## tetragonal W₅NbAl₂ in P4̄m2, tetragonal
r2SCAN+SOC results
average DOS within approximately ±0.2 eV of the Fermi level: 0.294 states/eV per atom

## rhombohedral Au₂GaSb in R3m, rhombohedral
MACE-MPA-0 (machine-learned potential) results
volume: 22.0 Å³/atom

## trigonal ordered MoS₀.₅Se₀.₅Te in P3m1, trigonal
r2SCAN+D3(BJ) results
lowest optical-branch frequency at the BZ center (negative for an imaginary mode): 26.97 cm⁻¹

## monoclinic ordered Si₀.₅Ge₀.₅O₂ in Cc, monoclinic, (001) in-plane biaxial strain of -0.8%
r²SCAN results
ε_s: 4.4

## monoclinic InBiSb₂O₆ in Pc, monoclinic
GGA-PBEsol results
remark: doubtful: the cell and its end members may not have kept one structure
alloy formation enthalpy from the Pna21 parent compounds BiSbO₃ and InSbO₃: 20.06 meV atom⁻¹

## tungstenite (WS₂) in P6₃/mmc, hexagonal, under 2 GPa pressure
GFN1-xTB (tight binding) results
volume: 16.6 Å³/atom
expt.: WS2 (P63/mmc) at ambient pressure: volume 17.68 Å³/atom (diffraction)

## triclinic CuNbVO₆ in P1, triclinic
PBEsol+U results
remark: doubtful: it includes the strain energy of another functional's geometry
alloy formation enthalpy from the P1̄ parent compounds CuV₂O₆ and CuNb₂O₆: 31.66 meV atom⁻¹

## triclinic CuHg₂GaSe₃S in P1, triclinic
vdW-DF-cx results
heat of formation: -0.38 eV atom⁻¹

## tetragonal TaNiAl₂ in P4/mmm, tetragonal
r²SCAN results
ρ_0λ within the basal plane: 11.56 10⁻¹⁶ Ω m²
ρλ along the c-axis: 13.98 10⁻¹⁶ Ω m²

## cubic ScAg₄Al in F4̄3m, cubic
HSE results
calculated E_gap: 0.00 eV

## rhombohedral In₂Al₂PBi₃ in R3m, rhombohedral
GGA-PBEsol results
lowest optical-branch frequency at the BZ center (negative for an imaginary mode): 19.09 cm⁻¹

## Re3Si4 in I4/mmm, at 8 GPa
HISS+SOC results
calculated E_gap: 0.00 eV

## trigonal ordered CdBeS₀.₅Se₁.₅ in P3m1, trigonal
HSE results
calculated minimum direct band gap: 2.123 eV

## orthorhombic ordered Na₁.₅Li₁.₅H₂At in C222, orthorhombic
PET-MAD-S 1.6 (machine-learned potential) results
VRH shear modulus G: 11.62 GPa
E_Hill: 29.34 GPa
highest Gamma-point phonon wavenumber of the calculated cell: 871.1 cm⁻¹
alloy formation enthalpy from the I4/mmm parent compounds Na₃H₂At and Li₃H₂At: -4.943 meV atom⁻¹
ν (Hill average): 0.263
longitudinal wave velocity of the polycrystalline aggregate: 3.016 km/s

## trigonal Pb₆STe₅ in P3̄m1, trigonal
GGA-PBEsol results
hole effective mass (harmonic mean over directions): 0.110 m_e
VRH shear modulus G: 27.50 GPa
E_Hill: 69.00 GPa
elastic tensor component C11: 82.15 GPa
elastic tensor component C12: 22.66 GPa

## hexagonal FeGa₂Si in P6₃/mmc, hexagonal
PBEsol+DMFT results
maximum long-time d-shell magnetic moment in the paramagnetic phase: 0.164 μ_B
maximum short-time (τ = 0) d-shell moment: 1.654 μ_B
quasiparticle mass enhancement factor m*/m_b: 1.176

## orthorhombic MgSiN₂ in Pna2₁, orthorhombic, under biaxial strain of +1.6% in the (001) plane, other dimensions fixed
r2SCAN+D4 results
calculated E_gap: 4.55 eV
expt.: unstrained MgSiN2 (wurtzite-type superstructure, orthorhombic, Pna21): band gap 5.6 eV (powder, X-ray absorption and emission spectroscopy)

## cubic LiScNiSn in F4̄3m, cubic
MACE-MPA-0+D3(BJ) (machine-learned potential) results
volume: 15.0 Å³/atom

## trigonal SnPt₃S₈ in P3̄m1, trigonal
r2SCAN+D3(BJ) results
heat of formation: -0.54 eV atom⁻¹

## tetragonal CsNaCdSe₂ in I4̄m2, tetragonal, using the CsNaCdS₂ cell parameters
HSE results
calculated E_gap: 2.37 eV

## tetragonal ordered Au₂AgZn₀.₅Cd₀.₅ in I4/mmm, tetragonal, ε = +3% along [110], all other strain components zero
GGA-PBEsol results
lowest optical-branch frequency at the BZ center (negative for an imaginary mode): 49.66 cm⁻¹

## NiAs-type MgSe in P63/mmc
GGA-PBEsol results
remark: without LO-TO splitting
highest optical phonon frequency at Γ: 370 cm⁻¹

## CdZn4Se5 in R3m, -2.25% biaxial strain in the (0001) plane, other dimensions held
r2SCAN+D3(BJ) results
E(ε) − E(0): 11.52 meV atom⁻¹
mean in-plane normal stress in the tension-positive convention: -3.672 GPa

## Ga3AlN3As in P3m1
r²SCAN results
lowest optical-branch frequency at the BZ center (negative for an imaginary mode): 67.51 cm⁻¹